{"compound": "CuPt-ordered InP₀.₅As₀.₅", "system": "neutral vacancy on the In sublattice (next to 3 As and 1 P), 28-atom cell", "method": "DFT (PBEsol)", "remark": "doubtful", "net spin magnetic moment per cell [Bohr magnetons]": 0.179, "maximum spin magnetic moment on a single atom [Bohr magnetons]": 0.032}
{"compound": "Ru2GeSi", "space_group": "P4/mmm", "system": "(110) surface, 4.2 Å film", "method": "WC", "calculated energy gap [eV]": 0.00, "measured": "bulk RuSi0.5Ge0.5 (alloy, P213): band gap = 0.2 eV (electrical transport)"}
{"compound": "YTaO4", "space_group": "P21/c", "system": "(010) surface, 4.9 Å film", "method": "HSE06@PBE", "electron affinity χ [eV]": 2.76}
{"compound": "(11-20) ilmenite-type lithium tantalate surface", "system": "10.5 Å film", "method": "HSE06@PBE", "valence band maximum below the vacuum level [eV]": 8.25}